compound  space group  system  functional  remark  result  observed
intermetallic Pd8AuIn2(001) slab  Immm  12.0-Å-thick slab  r2SCAN meta-GGA  -  work function 4.8 eV  -
intermetallic Sc3PtGa2Al3(10-10) slab  P-62m  17.3-Å-thick slab  DFT (PBEsol)  -  surface energy 1.8 J/m2  -
intermetallic MgV5Ru6  Immm  -  HSE12s  -  density of states within about 0.4 eV of the Fermi level 0.757 states/eV per atom  -
ordered Mg0.125Cd0.875Se0.5Te0.5  P3m1  neutral V_Se defect (site 1 of 4), relative to the pure elements, supercell of 48 atoms  MACE-MPA-0 (machine-learned potential)  -  formation energy 2.7 eV  -
HfZr2Rh3  Immm  (001) surface, 14.9 Å film  DFT-LDA  -  density of states within about 0.2 eV of the Fermi level 0.565 states/eV per atom  -
B3Si  C2/m  Hg_B defect (site 4 of 4), substitution level 1/48  r2SCAN meta-GGA  doubtful  substitution energy 6.2 eV  -
FeRhCoGa  F-43m  -  DFT (PBEsol)  -  formation energy -0.3 eV/atom  -
sulphotsumoite (Bi3Te2S)  -  Ti_Bi defect (next to 3 Bi), substitution level 1/18  HSE06+D3(BJ)  -  calculated widest gap near the Fermi level 0.221 eV; calculated gap between filled and empty levels 0.000 eV; largest spin moment on one atom 0.092 μB  -
Fe2CoB2 (iron cobalt boride)  P4/mbm  (101) slab, 7.6-Å-thick slab  PET-OMat-S (machine-learned potential)  -  surface energy 2.8 J/m2  -
LaSn2Sb (lanthanum tin antimonide)  P4/mmm  Ge_Sb defect, substitution level 1/8  PET-OMAD-S (machine-learned potential)  -  substitution energy 0.3 eV  -
intermetallic Mg2Au4CuSn  R-3m  neutral V_Au defect (14-fold site), 32-atom simulation cell  DFT-LDA  -  density of states within about 0.4 eV of the Fermi level 0.296 states/eV per atom  -
FeB-type ZrGe(110) slab  -  3.4-Å-thick slab  HSE06 hybrid DFT  -  density of states within about 0.2 eV of the Fermi level 0.544 states/eV per atom  -
ordered In0.25Al0.75As0.75Sb0.25  P3m1  -  HSE03  -  calculated widest gap near the Fermi level 0.920 eV; calculated gap between filled and empty levels 0.920 eV  -
TiSn2S6  -  sheet  N12-SX  -  ionization energy 7.3 eV  -
intermetallic TiVAl2(110) slab  P4/mmm  5.8-Å-thick slab  r2SCAN+rVV10  doubtful  density of states within about 0.2 eV of the Fermi level 0.472 states/eV per atom; spin polarisation near the Fermi level -31.52 %; largest spin moment on one atom 1.916 μB  -
CuAg2PS4  Aem2  -  r2SCAN meta-GGA  -  volume 20 Å³/atom  -
intermetallic Mg2Au9Zn  P4/mmm  neutral V_Mg defect, 24-atom simulation cell  HSE06 hybrid DFT  -  density of states within about 0.4 eV of the Fermi level 0.249 states/eV per atom  -
intermetallic TiCu3Al2  P63/mmc  -  r2SCAN+rVV10  -  volume 13 Å³/atom  -
Cu2ZnSiS4  Pmn21  -  evGW0@r2SCAN  -  calculated widest gap near the Fermi level 2.339 eV; calculated gap between filled and empty levels 2.339 eV  band gap 2.97 eV (wurtz-stannite, 300 K, indirect)
fluorite AmO2  -  -  DFT-LDA  -  largest spin moment on one atom 4.957 μB  -
Be4Sn4P4Bi3Sb  P1  -  HSE06 hybrid DFT  -  calculated band gap 0.4 eV  -
Be3N2 (beryllium nitride)  -  thin film exposing the (10-10) face, thickness ≈ 7 Å  HSE06 hybrid DFT  -  ionization energy 5.7 eV  -
MgPb2I6 (magnesium lead iodide)  C2/m  nanosheet, 1L  HSE06+D3  -  calculated smallest direct gap 3.726 eV  -
PbZnS2 (lead zinc sulfide)  P3m1  Cl_S defect (site 4 of 4), substitution level 1/16  r2SCAN+rVV10  doubtful  net spin moment of the cell 0.986 μB; largest spin moment on one atom 0.149 μB  -
Y6Cu4AgAu  I4/mmm  -  vdW-DF2  -  density of states within about 0.4 eV of the Fermi level 0.821 states/eV per atom  -
ordered Sn0.125Ge0.875Se0.875Te0.125  Pmm2  neutral V_Ge defect (site 1 of 5), relative to the pure elements, supercell of 32 atoms  DFT-LDA  doubtful: it includes the strain energy of another functional's geometry  formation energy 0.9 eV  -
Zr3Ti3GaSb2  P-62m  Pb substituting for Sb, 1 in 6  DFT-LDA  doubtful: it includes the strain energy of another functional's geometry  substitution energy 1.4 eV  -
Mg3Pt4Zn  C2/m  In substituting for Zn, 1 in 4  r2SCAN meta-GGA  doubtful  density of states within about 0.4 eV of the Fermi level 0.237 states/eV per atom  -
trirutile-type Ta2NiO6  -  -  LDA+U+SOC  -  largest spin moment on one atom 1.768 μB; largest orbital moment on one atom, in size 0.253 μB  ordered moment 1.93 μB (tri-rutile, for Ni, 2 K, neutron powder diffraction)
YScInAl  F-43m  -  HSE06 hybrid DFT  doubtful  mean Fermi velocity 3.978 10⁵ m/s  -
ScHfPt4In2  P-6m2  neutral Hf vacancy, 32-atom cell, from the pure elements  HSE06 hybrid DFT  doubtful: it includes the strain energy of another functional's geometry  formation energy 4.3 eV  -
intermetallic NbFe  Pm-3m  -  DFT (PBEsol)  -  calculated band gap 0.0 eV  -